DFT results

[rVV10] ordered WS1.25Se0.75 (space group P3m1, No. 156), at 0.5 GPa: average volume per atom = 19.4 A^3/atom
[GGA-PBEsol] Co1 Ge1 Ta1 (space group P4/nmm, No. 129), +1.5% uniaxial strain along [001]: average volume per atom = 13.9 A^3/atom
[HSE12s] Mo1 Nb1 Ru1 (space group P4/nmm, No. 129): average volume per atom = 15.6 A^3/atom
[GGA-PBEsol] ScInN2 (space group Pmn21): average volume per atom = 14.7 A^3/atom
[HSE06] Fe3 Ga1 Si2 (space group P6/mmm, No. 191), -1.6% biaxial strain in the (0001) plane: average volume per atom = 13.7 A^3/atom
[GGA-PBEsol] Ge2 La2 Nb1 Ti1 (space group P-4m2, No. 115): average volume per atom = 22.5 A^3/atom
[HISS] Ca2 Ni1 Pt3 (space group R-3m, No. 166): average volume per atom = 17.7 A^3/atom
[r2SCAN+SOC] MgTiAuCu (space group F-43m): average volume per atom = 15.7 A^3/atom
[GGA-PBEsol] Cs1 I1 O6 Ti1 (space group P312, No. 149), -2% biaxial strain in the (0001) plane: average volume per atom = 16.9 A^3/atom
[GGA-PBEsol] tantalum pentoxide (space group Pmmn, No. 59), -0.8% biaxial strain in the (100) plane: average volume per atom = 13.6 A^3/atom; vs experiment: unstrained Ta2O5 (Pmmm): volume = 12.73 Å³/atom (diffraction)
[OFR2] As3 Au1 Ba3 Pt2 (space group R32, No. 155): average volume per atom = 25.9 A^3/atom
[r²SCAN] Ag2 Hg1 Se4 Sn1 (space group I-42m, No. 121): average volume per atom = 28.2 A^3/atom; vs experiment: Ag2 Hg1 Se4 Sn1 (Pmn21): volume = 27.13 Å³/atom (diffraction)